| Crystal | Space group | System | Method | Remark | Result | experiment |
|---|---|---|---|---|---|---|
| SnSi3O8 | P2/m | chemically ordered, Pm | rigid-ion Morse (force field) | - | atomic volume 9 Å³/atom | - |
| MgCdZn4O6 | Cm | - | PBE | - | mh* (harmonic average over directions) 0.500 m_e | - |
| SrMn2P2 | P-3m1 | - | PBEsol | - | density of states within about 0.2 eV of the Fermi energy 0.684 states/eV per atom; DOS spin polarization near EF 15.52 %; maximum spin magnetic moment on a single atom 1.758 Bohr magnetons | - |
| ScAlO3 (scandium aluminate) | Cm | - | SevenNet-l3i5+D3(BJ) (machine-learned potential) | - | softest optical mode frequency at q = 0 (negative if unstable) 112.2 cm^-1 | - |
| AlHf3C2 MAX phase | P6_3/mmc | - | PBEsol | without LO-TO splitting | top zone-centre optical mode 626 cm^-1 | - |
| CrWTaP3 | P3m1 | - | r2SCAN | doubtful: it includes the strain energy of another functional's geometry | heat of formation -0.6 eV/atom | - |
| CaZrAs2 | R-3m | - | MACE-MPA-0 (machine-learned potential) | - | atomic volume 23 Å³/atom | - |
| GaIn3O6 | R3 | shear strain of +3.6% between the [0001] and [11-20] directions | SevenNet-0+D3(BJ) (machine-learned potential) | - | E_strained − E_unstrained 2.725 meV per atom; shear stress 1.992 GPa | - |
| ZrHf2S6 | R-3 | +1% biaxial strain parallel to (0001) | vdW-DF-cx | - | atomic volume 22 Å³/atom | - |
| Al3Ga3PAs5 | P3m1 | - | PET-OMat-S+D3(BJ) (machine-learned potential) | - | bulk modulus B0 72 GPa | - |
| Sc2YLaO6 | I-42m | - | PBE | - | computed minimum direct energy gap 3.324 eV | - |
| MoSeTe | - | nanosheet | PBEsol | - | length of lattice vector a 3.376 Å; avg. NN distance rNN 2.583 Å; thickness t measured between outermost atomic centres 3.468 Å | - |
| Hf2CaSrO6 | P4/mmm | - | PBEsol | - | computed minimum direct energy gap 3.778 eV | - |
| wurtzite ZnS | P63mc | - | LDA | - | isotropic shear modulus μ (Hill approximation) 34.45 GPa; Young's modulus (Voigt–Reuss–Hill average) 90.64 GPa; single-crystal elastic constant C11 129.4 GPa; single-crystal elastic constant C12 62.05 GPa; single-crystal elastic constant C13 50.23 GPa | shear modulus 33.3 GPa (single crystal), Young's modulus 87.3 GPa (single crystal), C11 122 GPa (single crystal, ultrasonic), C12 59 GPa (single crystal, ultrasonic), C13 50.9 GPa |
| Sb2Te3 (antimony telluride) | - | nanosheet | PBE | - | conduction band minimum below the vacuum level 4.4 eV | - |
| InGaO3 | R32 | - | PBE | - | computed minimum direct energy gap 1.872 eV | InGaO3 (β-Ga2O3 type, C2/m): band gap 3.3 eV (approximate) |
| Ni2PdFe3 | C2/m | (001) in-plane biaxial strain of +2%, no out-of-plane cell relaxation | WC | - | density of states within about 0.2 eV of the Fermi energy 0.839 states/eV per atom; DOS spin polarization near EF -63.37 %; maximum spin magnetic moment on a single atom 2.871 Bohr magnetons | - |
| CdPbSe2 | Cm | - | r2SCAN+rVV10 | doubtful: the gap is so narrow that the bands may be inverted | electron band mass 0.46 m_e | - |
| Mn6Li3O13 | C2/m | - | PBE+U | - | net spin moment 0.9 μB per atom | - |
| Zr6CN3 | R3 | - | PET-MAD-S 1.6 (machine-learned potential) | - | softest optical mode frequency at q = 0 (negative if unstable) 159.5 cm^-1 | - |
| ice VIII (water) | - | - | CHGNet 0.3.0+D3(BJ) (machine-learned potential) | - | atomic volume 6 Å³/atom | volume 6.20 Å³/atom (diffraction) |
| SnTiZrSe6 | - | nanosheet, -1.2% in-plane biaxial strain | HSE06 | - | computed band gap 0.9 eV | - |
| CdMg2Ba3B3O9F3 | R3 | - | PBE+D3 | - | computed band gap 3.5 eV | - |
| wurtzite CdTe | P63mc | +1% uniaxial strain along [1-100] | PET-OMat-S+D3(BJ) (machine-learned potential) | - | atomic volume 35 Å³/atom | unstrained CdTe (F-43m): volume 34.01 Å³/atom (diffraction) |
| PtIrSi2 | Pmn2_1 | - | LDA | - | heat of formation -0.8 eV/atom | - |
| AsTaTe4 | Cmmm | under 0.5 GPa pressure | PBE+SOC | - | density of states within about 0.2 eV of the Fermi energy 0.445 states/eV per atom | - |
| CuAg | P4/mmm | -3% uniaxial strain parallel to [001] | r2SCAN | - | atomic volume 14 Å³/atom | - |
| zinc-blende niobium nitride | F-43m | - | r2SCAN+rVV10 | doubtful: it includes the strain energy of another functional's geometry | energy difference ΔE with respect to the wurtzite phase 41.57 meV per atom | - |
| V2TiHfO8 | Imm2 | - | PET-OMat-S (machine-learned potential) | - | atomic volume 11 Å³/atom | - |
| SnGeN2 | I-42d | under 16 GPa pressure | PBE | - | density of states within about 0.2 eV of the Fermi energy 0.018 states/eV per atom | - |
| AuIn2Sb3 | Imm2 | in the unit cell of In2GaSb3 | r2SCAN | - | avg. NN distance rNN 2.721 Å; mean distance between the gold site and the 4 closest atoms 2.664 Å | - |
| GaScMgO4 | R3m | - | WC | - | computed band gap 3.2 eV | - |